First-principles data

Within LDA, CaIrO3-type MgGeO3 (+1% biaxial strain in the (001) plane) (remark: doubtful) is found to have a hole effective mass m_h* harmonically averaged over directions of 1.667 m_e. Within r²SCAN-L, Li3CuCl4 (R3m) is found to have a mean atomic volume of 19.6 A^3/atom. Within Stillinger-Weber (force field), wurtzite ZnS is found to have a VRH shear modulus G of 22.23 GPa, a Hill Young's modulus E_H of 61.01 GPa, a single-crystal elastic constant C11 of 111.0 GPa, a single-crystal elastic constant C12 of 64.78 GPa, a single-crystal elastic constant C13 of 63.19 GPa and a single-crystal elastic constant C33 of 111.5 GPa. In experiments on it, the shear modulus is 33.3 GPa (single crystal), the Young's modulus is 87.3 GPa (single crystal), the C11 is 131.2 GPa, the C12 is 66.3 GPa, the C13 is 50.9 GPa and the C33 is 140 GPa (single crystal, ultrasonic). GeSn3TeSe3 (Imma) (Imma order with 42% unlike pairs) was studied in r²SCAN, where its crystal density equals 6.019 g cm⁻³, its mean nearest-neighbour (NN) spacing equals 2.898 angstrom, its unit-cell edge length a equals 8.517 angstrom, its unit cell dimension b equals 8.539 angstrom and its unit-cell parameter c equals 12.04 angstrom. Cu2ZrO3 (P21/m, no. 11) was studied in HSE06+D3(BJ), where its calculated bandgap energy equals 2.72 eV. Within rigid-ion Morse (force field), β-Al2TiO5 (Cmcm) (+2% uniaxial strain along [001], other dimensions held) (remark: doubtful: it relaxed to a cell whose proportions differ from the given one's by over 8%) is found to have an energy relative to the unstrained structure of 2.811 meV atom⁻¹ and an applied uniaxial stress (σ > 0 for tension) of 4.228 GPa. Sr3Y2Cu2O5Se2 (I4/mmm, no. 139) was studied in SevenNet-l3i5 (machine-learned potential), where its mean atomic volume equals 18.2 A^3/atom. SrCaTe4 (P4/nbm) (+1.6% uniaxial strain along [110]) was studied in HSE, where its calculated bandgap energy equals 0.74 eV. Within PET-OMat-S (machine-learned potential), Mg2Zn4Se5S (P1) is found to have a lowest q = 0 optical phonon frequency ν_opt (minus sign if imaginary) of 54.74 1/cm. LiAuH2S2 (Pm, no. 6) was studied in r²SCAN, where its enthalpy of formation equals -0.39 eV per atom. Ti2WRuN4 (P-6m2) was studied in GGA-PBEsol, where its lowest q = 0 optical phonon frequency ν_opt (minus sign if imaginary) equals -47.41 1/cm. Within GGA-PBEsol, rock-salt CsF (Fm-3m, no. 225) is found to have a mean atomic volume of 26.3 A^3/atom. When CsF (Fm-3m) is measured, the volume is 27.11 Å³/atom (diffraction). Bi2TeO6 (Cmce, no. 64) was studied in r²SCAN+rVV10, where its conduction-band effective mass equals 0.47 m_e. Within PET-MAD-S 1.6+D3(BJ) (machine-learned potential), KBaAs (F-43m) is found to have a lowest q = 0 optical phonon frequency ν_opt (minus sign if imaginary) of 107.9 1/cm. Pb2Zn3S2Se3 (Imm2, no. 44) was studied in GGA-PBEsol, where its lowest q = 0 optical phonon frequency ν_opt (minus sign if imaginary) equals -36.13 1/cm. Ba2CdO3 (I4/mmm, no. 139) (on the lattice of Sr2CdO3) was studied in r²SCAN, where its mean nearest-neighbour (NN) spacing equals 2.303 angstrom and its ⟨d_NN⟩ (Ba site, 6-fold coordination) equals 2.571 angstrom. SrPd3Li2 (P6/mmm, no. 191) was studied in LDA+SOC, where its average DOS within approximately ±0.2 eV of the Fermi level equals 0.285 states/eV per atom. LaY3Zn3Ga (R-3m, no. 166) (R-3m order with 50% unlike pairs) was studied in GGA-PBEsol, where its bulk modulus B equals 63 GPa. Within MACE-MPA-0 (machine-learned potential), AlB4Sb3As2 (R3m) (+0.75% uniaxial strain along [11-20]) (remark: doubtful) is found to have a mean atomic volume of 18.2 A^3/atom. BaCaGeS4 (P21/m, no. 11) (-2% uniaxial strain along [100]) was studied in r²SCAN, where its hole effective mass m_h* harmonically averaged over directions equals 0.794 m_e, its energy relative to the unstrained structure equals 1.817 meV atom⁻¹ and its applied uniaxial stress (σ > 0 for tension) equals -1.054 GPa. Within GGA-PBEsol, Rb2SnBr2I2 (I4/mmm) (remark: without LO-TO splitting) is found to have a top zone-centre optical mode of 111 1/cm. Within HSE, RuCo3NiAg3 (P1, no. 1) (P1 order with 47% unlike pairs) is found to have an average DOS within approximately ±0.4 eV of the Fermi level of 0.304 states/eV per atom, a near-E_F spin polarization of -21.16 % and a largest atomic spin magnetic moment of 2.236 μB. InBi (P2/m, no. 10) (P2/m order with 50% unlike pairs) was studied in MS0, where its average DOS within approximately ±0.4 eV of the Fermi level equals 0.460 states/eV per atom. Within GGA-PBEsol, CoAg2CuIn2 (P3m1, no. 156) is found to have a net spin moment of 0.13 μB/atom.